Task: estimate the vdW-DF result for a two-dimensional (2D) nanosheet of MoWO₆ (#6) (thickness 1 layer) (remark: doubtful).
Answer: ionisation energy 8.1 eV

Q: What does r2SCAN meta-GGA give for a two-dimensional (2D) nanosheet of 1T-SnSe₂ (thickness 1 layer)?
A: The ionisation energy is 6.3 eV.

Task: estimate the PBE0@PBE result for a (100) slab of Ga₂InAs₃ (#44) (6.1 Å thick layer).
Answer: ionisation energy 5.7 eV

Task: estimate the DFT (PBEsol) result for a (112̄0) slab of Ga₂CS (#160) (8.8 Å thick layer).
Answer: ionisation energy 5.0 eV

Task: estimate the DFT (PBEsol) result for a (100) slab of GeSc₂Te₄ (#119) (14.6 Å thick layer).
Answer: ionisation energy 4.8 eV

Q: What does DFT (PBE) give for the (0001) surface of Sr3CrN3 (P63/m) (10.5 Å film) (remark: doubtful)?
A: The ionisation energy is 2.5 eV.

Experiment gives SiO2 (amorphous) an ionisation energy of 9.4 eV.
Q: What does DFT-LDA give for a (110) slab of stishovite (SiO₂) (12.0 Å thick layer)?
A: The ionisation energy is 8.3 eV.

Q: What does r²SCANh give for a two-dimensional (2D) nanosheet of B₆PN₅?
A: The ionisation energy is 5.8 eV.

Task: estimate the HSE06@PBE result for a two-dimensional (2D) nanosheet of ZrHfO₃Te (remark: doubtful).
Answer: ionisation energy 5.1 eV

Q: What does DFT-LDA give for a (010) slab of SiSn (#38) (hydrogen-terminated film, 12.7 Å thick)?
A: The ionisation energy is 4.5 eV.

Task: estimate the revTPSS result for a two-dimensional (2D) nanosheet of SnSSe (#156) (thickness 1 layer) (remark: doubtful).
Answer: ionisation energy 6.1 eV

Q: What does HSE06@PBE give for the (0001) surface of GaAlO3 (R-3) (4.5 Å film)?
A: The ionisation energy is 7.2 eV.

Q: What does DFT-LDA give for the (11-20) surface of w-BN (P63mc) (6.4 Å film)?
A: The ionisation energy is 6.7 eV.

Q: What does r²SCAN+rVV10 give for a two-dimensional (2D) nanosheet of BiSbSe₃ (#160) (thickness 1 layer) (remark: doubtful)?
A: The ionisation energy is 5.9 eV.

Task: estimate the vdW-DF-cx result for a (112̄0) slab of Mg₃P₂ (#164) (10.3 Å thick layer).
Answer: ionisation energy 4.2 eV

Task: estimate the LAK result for a (110) slab of chalcopyrite BeSiAs₂ (#122) (15.1 Å thick layer).
Answer: ionisation energy 5.5 eV

Q: What does PBE+D3(BJ) give for a sheet of BiSbSeTe2 (R3m) (2 layers) (remark: doubtful)?
A: The ionisation energy is 4.8 eV.

Q: What does r2SCAN meta-GGA give for a (100) slab of BiSi₂NbO₈ (#119) (6.8 Å thick layer)?
A: The ionisation energy is 6.9 eV.

Q: What does HSE03 give for a film, in (0001) orientation, of Sc₂O₃ (ca. 7 Å thick)?
A: The ionisation energy is 9.4 eV.

Task: estimate the DFT (PBEsol) result for a (112̄0) slab of CuAuLi₄Sb₂ (#160) (6.8 Å thick layer).
Answer: ionisation energy 3.7 eV

Q: What does HSE06@PBE give for a (112̄0) slab of B₃AlN₄ (#156) (4.0 Å thick layer)?
A: The ionisation energy is 6.1 eV.

Q: What does r²SCAN+rVV10 give for a two-dimensional (2D) nanosheet of 6R-PbI₂ (3-layer stack)?
A: The ionisation energy is 6.5 eV.

Task: estimate the DFT-LDA result for a (112̄0) slab of ferroelectric NbLiO₃ (10.3 Å thick layer).
Answer: ionisation energy 7.3 eV

In experiments on AlSb (phase not stated), the ionisation energy is 5.22 eV (photothreshold).
Task: estimate the DFT (PBEsol) result for a (112̄0) slab of wurtzite AlSb (8.7 Å thick layer).
Answer: ionisation energy 5.1 eV

Task: estimate the revPBE+D3(BJ) result for a (010) slab of ZnHgMg₂O₄ (#38) (15.9 Å thick layer).
Answer: ionisation energy 5.4 eV

Task: estimate the MS2 result for a two-dimensional (2D) nanosheet of PtS₂ (#164) (2-layer stack).
Answer: ionisation energy 5.7 eV

Task: estimate the DFT (PBEsol) result for a two-dimensional (2D) nanosheet of BiSbI₆.
Answer: ionisation energy 6.2 eV

Task: estimate the revTPSS result for the (11-20) surface of B2AsSb (R3m) (7.2 Å film).
Answer: ionisation energy 5.0 eV

When CsCl (Pm-3m) is measured, the ionisation energy is 7.71 eV (photoelectric threshold).
Q: What does revPBE give for the (110) surface of alpha-CsCl (Pm-3m) (11.5 Å film)?
A: The ionisation energy is 5.3 eV.

Experiment gives MoS2 (2H monolayer, P63/mmc) an ionisation energy of 6.02 eV (monolayer, UPS).
Task: estimate the DFT (PBE) result for a two-dimensional (2D) nanosheet of rhombohedral MoS₂ (thickness 1 layer).
Answer: ionisation energy 5.9 eV

Task: estimate the r2SCAN meta-GGA result for a (112̄0) slab of AlLiS₂ (#156) (11.3 Å thick layer).
Answer: ionisation energy 6.4 eV

Q: What does HSE06@PBE give for a two-dimensional (2D) nanosheet of Bi₂AgNaCl₈?
A: The ionisation energy is 7.4 eV.